Calculated properties

## UPt (Cmcm), +1.2% biaxial strain in the (001) plane
DFT (PBEsol) results
calculated E<sub>g</sub>: 0.00 eV
lab value: unstrained UPt (phase not stated): band gap 0 eV (a metal, no gap)

## FeNiAs (P-62m), spins up-up-down
PBEsol+SOC results
calculated E<sub>g</sub>: 0.00 eV

## MoSe2 (P-6m2), at 1.5 GPa
mTASK results
calculated E<sub>g</sub>: 1.70 eV
lab value: MoSe2 (P-6m2): optical gap 1.57 eV (film, 1 layer, 300 K, micro-photoluminescence)

## trigonal Bi<sub>2</sub>S<sub>3</sub> (P31c, #159), -0.8% biaxial strain in the (0001) plane
HSE06 hybrid DFT results
calculated E<sub>g</sub>: 1.73 eV
lab value: unstrained Bi2S3 (Pnma): band gap 1.28 eV

## Y3TaO7 (Cmcm)
revTPSS results
calculated E<sub>g</sub>: 3.64 eV

## triclinic C<sub>10</sub>H<sub>2</sub>F<sub>4</sub>O<sub>2</sub>S (P-1, #2), at 1 GPa
r2SCAN+D3(BJ) results
calculated E<sub>g</sub>: 3.24 eV

## monoclinic S (C2/c, #15), at 1.5 GPa
HSE06+D3 results
calculated E<sub>g</sub>: 2.60 eV
lab value: S (Fddd) at ambient pressure: band gap 2.5 eV

## Ag2NiSn (P4/nmm)
HSE06 hybrid DFT results
remark: doubtful: it relaxed to a cell whose proportions differ from the given one's by over 8%
calculated E<sub>g</sub>: 0.00 eV

## VSn2Se6 (P-31m)
BEEF-vdW results
remark: not the ground state; doubtful
calculated E<sub>g</sub>: 0.00 eV

## orthorhombic CaIrGaSn (Cmc2<sub>1</sub>, #36), at 1 GPa
DFT (PBEsol) results
calculated E<sub>g</sub>: 0.00 eV

## HgZn6S7 (R3m)
r2SCAN meta-GGA results
calculated E<sub>g</sub>: 1.38 eV

## triclinic ordered CuIn<sub>0.5</sub>Al<sub>0.5</sub>SSe (P1, #1), at 3 GPa
rSCAN results
calculated E<sub>g</sub>: 1.09 eV

## orthorhombic CdZrO<sub>3</sub> (Pnma, #62), at 20 GPa
DD-RSH-CAM results
calculated E<sub>g</sub>: 5.60 eV

## Cu2ZnGeTe4 (Ama2), +0.75% uniaxial strain along [010]
HSE06 hybrid DFT results
calculated E<sub>g</sub>: 0.34 eV

## hexagonal ScTiNi (P-62m, #189)
HSE06 hybrid DFT results
calculated E<sub>g</sub>: 0.00 eV

## monoclinic NaTiSe<sub>4</sub> (P2<sub>1</sub>/c, #14), +1% biaxial strain in the (010) plane
HSE06 hybrid DFT results
calculated E<sub>g</sub>: 1.78 eV

## monoclinic TaAu<sub>6</sub>Ni<sub>2</sub> (C2/m, #12), on the lattice of TaPt6Ni2
DFT (PBEsol) results
calculated E<sub>g</sub>: 0.00 eV

## C10H4Cl2N4Te4 (P21/c)
r2SCAN+D3(BJ) results
calculated E<sub>g</sub>: 0.69 eV

## monoclinic SbSe<sub>2</sub> (C2/m, #12), +2% biaxial strain in the (001) plane
HSE06+D3 results
calculated E<sub>g</sub>: 1.24 eV

## Cd4S3Se (Pm)
Hartree-Fock results
calculated E<sub>g</sub>: 8.10 eV

## trigonal Bi<sub>2</sub>GeN<sub>2</sub>O<sub>2</sub> (P-3m1, #164)
SCAN results
calculated E<sub>g</sub>: 1.05 eV

## ZrTiGe2O8 (I-4), -1.2% biaxial strain in the (001) plane
optB88-vdW results
calculated E<sub>g</sub>: 2.81 eV

## rhombohedral ordered In<sub>2.5</sub>Al<sub>0.5</sub>As<sub>0.5</sub>P<sub>3.5</sub> (R3m, #160), -3% biaxial strain in the (0001) plane, other dimensions held
r2SCAN meta-GGA results
calculated E<sub>g</sub>: 0.00 eV

## hexagonal LaHgGa (P6<sub>3</sub>/mmc, #194)
MVS results
calculated E<sub>g</sub>: 0.00 eV

## orthorhombic PbMgSn<sub>2</sub>Te<sub>4</sub> (Cmmm, #65)
TM results
calculated E<sub>g</sub>: 0.00 eV

## CsCl-type TaRu
HSE06 hybrid DFT results
calculated E<sub>g</sub>: 0.00 eV

## cubic Hf3N4 (I-43d)
GLLB-SC results
calculated E<sub>g</sub>: 2.29 eV
lab value: band gap 2.05 eV (soft X-ray absorption and emission spectroscopy)

## orthorhombic Y<sub>2</sub>NiPdSn (Imm2, #44)
r2SCAN meta-GGA results
calculated E<sub>g</sub>: 0.00 eV

## monoclinic ordered Hf<sub>0.5</sub>Zr<sub>0.5</sub>O<sub>2</sub> (P2<sub>1</sub>/c, #14)
HSE06@PBE results
calculated E<sub>g</sub>: 5.69 eV

## AgInS2O8 (C2/m)
HSE06 hybrid DFT results
calculated E<sub>g</sub>: 4.27 eV

## C3H6N8 (P-1), at 0.5 GPa
DFT-LDA results
calculated E<sub>g</sub>: 3.89 eV

## tetragonal CaTiO<sub>3</sub>
r2SCAN meta-GGA results
calculated E<sub>g</sub>: 2.74 eV
lab value: CaTiO3 (Pnma): band gap 3.62 eV